Mg4 N8 Si1 Sn3 in No. 156; HSE06+D3(BJ)-ATM; theoretical bandgap: 0.97 eV
demicheleite-(I) (BiSI), (010)-oriented surface, film thickness 8.4 Å; LAK; theoretical bandgap: 2.51 eV [experiment: bulk BiSI (Pnma): band gap = 1.5 eV (powder, room-temperature diffuse reflectance)]